Q: What does DFT-r2SCAN give for Pt$_{2}$Au$_{13}$ [P$\bar{1}$, no. 2]?
A: The plasma energy ħω_p is 6.54 eV, the Fermi velocity v$_{F}$ (rms) is 10.2 ×10⁵ m/s, the ρλ is 12.3 ×10⁻¹⁶ Ω m², the minimum unscreened plasma frequency is 5.78 eV, the highest plasma frequency ω$_{p}$ in any direction is 7.18 eV and the resistivity–mean free path product along the best axis is 10.5 ×10⁻¹⁶ Ω m².

Q: What does DFT-r2SCAN give for MnPaSe$_{3}$ [Cmcm, no. 63]?
A: The hole effective mass along [100] is 0.93 m_0, the b-axis hole mass m$_{h}$,b is 2.2 m_0 and the hole effective mass along the c axis is 11 m_0.

Task: estimate the DFT-r2SCAN result for Pd$_{2}$NbIn [P4/mmm, no. 123].
Answer: CIELAB lightness 75, CIE 1976 a* coordinate 6, CIELAB b* 3 and colour coordinate C* (CIELAB) 6

Task: estimate the r²SCAN+rVV10 result for C$_{20}$H$_{24}$CuN$_{2}$O$_{4}$ [P$\bar{1}$, no. 2].
Answer: m$_{e}$* 21.00 m_0

Task: estimate the DFT-r2SCAN result for RhSnF$_{6}$ [P$\bar{1}$, no. 2].
Answer: rigidity modulus 19.7 GPa, E 48.3 GPa, Poisson's ratio 0.23, ρ 5.05 g/cm3, bulk modulus 26.7 GPa and universal anisotropy 5.4

Task: estimate the DFT-r2SCAN result for MgRuIn$_{4}$ [I4/mcm, no. 140].
Answer: Ru NQCC (absolute value) 48.1 MHz, highest Ru NQR frequency 14.4 MHz, V$_{zz}$(In) -15.8 ×10²¹ V/m², η$_{Q}$(In) 0.87, In NQCC (absolute value) 294 MHz and highest In NQR frequency 45.9 MHz

Task: estimate the r²SCAN+U shifted to the HSE06 gap result for monoclinic UAg<sub>3</sub>I<sub>2</sub>F<sub>6</sub> [C2/m].
Answer: refractive index for 589 nm light polarised at an angle of 40° to the a-axis 1.86, index of refraction for b-polarized light (589 nm) 1.95 and refractive index at 589 nm at 43° to the c axis 2.00

Q: What does r²SCAN+rVV10 give for bobierrite (Mg$_{3}$(PO$_{4}$)$_{2}$·8H$_{2}$O)?
A: The effective mass of holes at 5° to the a-axis is 13 m_0 and the m$_{h}$ at 5° to the (001) plane normal is 31 m_0.

In the lab, C14H14N12O6Zn (P-1) shows a volume of 10.24 Å³/atom (291 K, diffraction).
Task: estimate the r²SCAN+rVV10 result for C$_{14}$H$_{14}$N$_{12}$O$_{6}$Zn [P$\bar{1}$, no. 2].
Answer: volume 9.5 Å³ per atom

Q: What does r²SCAN+U give for NiIrSbO6 [P42nm]?
A: The m$_{e}$* is 2.20 m_0.

Q: What does DFT-r2SCAN give for Ta$_{14}$WRu [Cmmm, no. 65]?
A: The volume is 17.5 Å³ per atom.

Task: estimate the DFT-r2SCAN result for La$_{4}$CoGa [C2/c, no. 15].
Answer: La 5d PDOS at E$_{F}$ (states/eV/La atom) 0.82, La 4f PDOS at E$_{F}$ (states/eV/La atom) 0.087, Co 3d PDOS at E$_{F}$ (states/eV/Co atom) 0.61, Ga 4s PDOS at E$_{F}$ (states/eV/Ga atom) 0.038 and Ga 4p PDOS at E$_{F}$ (states/eV/Ga atom) 0.47

Q: What does DFT-r2SCAN give for Pb$_{2}$PtO$_{6}$ [Pnnm, no. 58]?
A: The second-order elastic constant C$_{44}$ is 68.2 GPa, the second-order elastic constant C$_{55}$ is 42.5 GPa and the second-order elastic constant C$_{66}$ is 51.5 GPa.

Task: estimate the r²SCAN+rVV10 result for CaLaY2Bi4 [P2/m].
Answer: per-atom electron population of the occupied La(5d) states 2.0, per-atom electron population of the occupied La(4f) states 0.2, E$_{F}$-referenced center of mass of the occupied La 4f partial DOS -0.83 eV, per-atom electron population of the occupied Y(4d) states 1.9, per-atom electron population of the occupied Bi(6s) states 1.7 and E$_{F}$-referenced center of mass of the occupied Bi 6s partial DOS -10.01 eV

Q: What does r²SCAN+rVV10 give for TlCaPO$_{4}$ [P2$_{1}$/m, no. 11]?
A: The calculated spin-orbit-corrected direct band-gap energy is 4.40 eV.

Q: What does DFT-r2SCAN give for Sr$_{2}$LaGa$_{11}$O$_{20}$ [Cm, no. 8]?
A: The second-order elastic constant C$_{46}$ is 3.1 GPa.